Task: estimate the r2SCAN result for tetragonal Al₅RhNi₄ [P4/mmm].
Answer: average volume per atom 12 Å³ per atom

Q: What does SevenNet-0 (machine-learned potential) give for rhombohedral Mo₃W₄ [R3̄m]?
A: The average volume per atom is 16 Å³ per atom.

Task: estimate the PBEsol result for cubic LaP₂ [Fm3̄m].
Answer: average volume per atom 25 Å³ per atom
As measured, LaP2 (Cc) has a volume of 22.77 Å³/atom (diffraction).

Q: What does PBEsol give for rhombohedral HgMgNa₂F₆ [R3] (R3 configuration, 46% heteroatomic pairs)?
A: The average volume per atom is 14 Å³ per atom.

Q: What does r2SCAN+SOC give for trigonal Mo₅VN₃ [P3m1]?
A: The average volume per atom is 12 Å³ per atom.

Q: What does HSE06 give for orthorhombic Cd₆Mg₂Sr [Immm]?
A: The average volume per atom is 25 Å³ per atom.

Q: What does PBEsol give for orthorhombic La₂SbTe [Imma]?
A: The average volume per atom is 33 Å³ per atom.

Task: estimate the r2SCAN+rVV10 result for rhombohedral Sn₂CoMn₃V₂ [R3m].
Answer: average volume per atom 13 Å³ per atom